YZr₃Ir₂ intermetallic (No. 227) by r²SCAN → net moment 0.00 μB per atom
bismuth magnesium oxide (Bi₂Mg₄O₉) (No. 165), silver interstitial by r²SCAN → volume that one added Ag atom takes up 20.6 Å³, change of the cell's net moment with one Ag atom added 0.00 μB
Ta6V7 (R-3m) by r²SCAN → density 11.83 g/cm³, energy above competing phases 20 meV/atom, cohesive energy 6.28 eV/atom, states at Fermi level 1.06 per eV per atom
barium iron niobium oxide (Ba₃FeNb₂O₉) (No. 164) by r²SCAN → shear modulus 79 GPa, Young's modulus 200 GPa
Bi4CdSe7 (P-3m1) by HSE06+D3 → calculated band gap 0.68 eV
Nb₅C₄N (No. 87) by r²SCAN → shear modulus 199 GPa, Young's modulus 490 GPa
MnCo₅Al₄ intermetallic (No. 123) by r²SCAN → elongation of the equilibrium shape 1.02, flatness of the equilibrium shape 1, mean surface energy of the equilibrium shape 2.385 J/m², formation energy of a 5 nm particle -0.233 eV per atom, sphericity of the equilibrium shape 0.93
IrPt (R-3m), (0001) surface, slab: large by the study of adsorption in BEEF-vdW (on RPBE's structures) → spread of the adsorption energy of H over BEEF-vdW's ensemble 0.09 eV, spread of the adsorption energy of O over BEEF-vdW's ensemble 0.18 eV, spread of the adsorption energy of H less that of O over BEEF-vdW's ensemble 0.13 eV
gadolinium magnesium nickel boride (GdMgNi₃B) (No. 191) by r²SCAN+rVV10 → bulk modulus 122 GPa
Ca₃Al₃SbSi₂O₁₄ (No. 150), silver interstitial by r²SCAN, against HSE06's band edges → defect's donor level, below the conduction-band bottom 1.22 eV, defect's acceptor level, above the valence-band top 4.77 eV, defect's deepest level, from the nearer band edge 1.26 eV
aluminum tin carbide (Al₄SnC₄) (No. 186) by HSE → calculated band gap 1.47 eV
face-centered cubic cadmium, spin polarization neglected by r²SCAN → volume 21.7 Å³ per atom [experimental value: Cd (P63/mmc): volume = 21.59 Å³/atom (diffraction)]
SrH(OH) (No. 11) by HSE → calculated band gap 4.50 eV
TiP (P63/mmc), (10-11) surface by r²SCAN → surface energy 1.61 J/m²
BaCaBi₃ intermetallic (No. 52), (110) slab by r²SCAN+rVV10 → work function 3.55 eV
MnPt₄Cu₃ intermetallic (No. 139) by r²SCAN → shear modulus 74 GPa, Young's modulus 198 GPa
RuGe2 (C2/m) by GGA-PBEsol → calculated band gap 0.00 eV
AgCdInPo₃ (No. 8) by r²SCAN+rVV10 → density 7.19 g/cm³, cohesive energy 2.59 eV/atom, states at Fermi level 0.01 per eV per atom
sodium lithium telluride (NaLiTe) (No. 62) by r²SCAN (remark: no self-trapped carrier was found) → hole self-trapping energy 0.00 eV
PbZnC₈O₈N₁₂H₂₀Cl₄ (No. 2) by HSE06+D3 → net moment 0.00 μB per atom
RuPt₈Ga₇Sn₈ intermetallic (No. 216) by GGA-PBEsol → shear modulus 28 GPa, Young's modulus 78 GPa
Zr3ZnO (Cmcm) by r²SCAN → density 6.96 g/cm³, energy above competing phases 1 meV/atom, cohesive energy 5.61 eV/atom, states at Fermi level 0.63 per eV per atom
Gd7Ti8O26 (P1), (1-12) surface by r²SCAN+U → adsorption energy of H on an anion -0.74 eV
La₂Ni₉Al intermetallic (No. 65) by r²SCAN → volume 14.3 Å³ per atom